Computed values

Crystal	Symmetry	Case	Functional	Remark	Volume [Å³/atom]	lab value
MnPt3Ni4	P4/mmm	-0.5% biaxial strain in the (001) plane	DFT-r2SCAN	not the ground state	12.9	-
Ba2IrO4	I4/mmm	+2% biaxial strain in the (001) plane	DFT (LDA)	-	15.1	-
monoclinic Al3In3As4P2	Cm, no. 8	-	DFT-r2SCAN	-	24.6	-
tetragonal SnRaLiNaSe4	I-4, no. 82	-2.4% (001) biaxial strain	rSCAN	-	28.9	-
monoclinic arsenic(II) sulfide	C2/c, no. 15	under an applied pressure of 3 GPa	r2SCAN+D3(BJ)	-	21.8	AsS (C2/c) at ambient pressure: volume = 25.21 Å³/atom (diffraction)
orthorhombic CoTi5	Cmmm, no. 65	-	PET-OMat-S (machine-learned potential)	-	15.8	-
TaCu	Pm-3m	-	optB88-vdW	-	15.0	-
trigonal BAl2P2As	P3m1, no. 156	-	WC	-	18.2	-
trigonal Nb2SnCa3O9	P-3m1, no. 164	-	DFT-r2SCAN	-	12.9	-
hexagonal LiBaSi	P63/mmc, no. 194	-	DFT-r2SCAN	doubtful: it relaxed to a cell whose proportions differ from the given one's by over 8%	29.3	-
trigonal WTaCN	P3m1, no. 156	-	PET-MAD-S 1.6 (machine-learned potential)	doubtful: it relaxed to a cell whose proportions differ from the given one's by over 8%	10.8	-
MnNiSi	P63/mmc	at 1.5 GPa	HISS	doubtful	12.3	-
PbGeAs2	I-42d	-	DFT-r2SCAN	-	26.5	-
tetragonal AgGdMg2	I4/mmm, no. 139	under an applied pressure of 1.5 GPa	PBEsol+U	-	20.9	-
tetragonal NiPt4Fe5	P4/mmm, no. 123	uniaxially strained by -0.75% along [001]	DFT-r2SCAN	-	13.4	-
fersmite (calcium metaniobate)	-	-	DFT-PBEsol	-	12.4	volume = 12.41 Å³/atom (diffraction)
Ba2Ca4Si3GeO14	Pm	-	DFT-PBEsol	-	15.5	-
cubic ordered NiSi0.5Ge0.5	Fm-3m, no. 225	under an applied pressure of 4 GPa	SCAN	-	11.3	-
monoclinic Nb13CuO33	C2/m, no. 12	-	DFT-HSE06	-	14.1	volume = 14.04 Å³/atom (294 K, diffraction)
monoclinic W8Ta2Ti	C2/m, no. 12	-	PET-MAD-S 1.6 (machine-learned potential)	-	16.3	-
monoclinic Ni3Pt2Co2	Cm, no. 8	-	DFT-HSE06	-	13.0	-
tetragonal FeSc2Mg	P4/mmm, no. 123	-	DFT (LDA)	-	18.1	-
trigonal Al2Li3PdZr2	P3m1, no. 156	-	MACE-MPA-0 (machine-learned potential)	-	17.3	-
orthorhombic CuLi2Sr	Cmcm, no. 63	-	DFT-PBEsol	-	23.4	-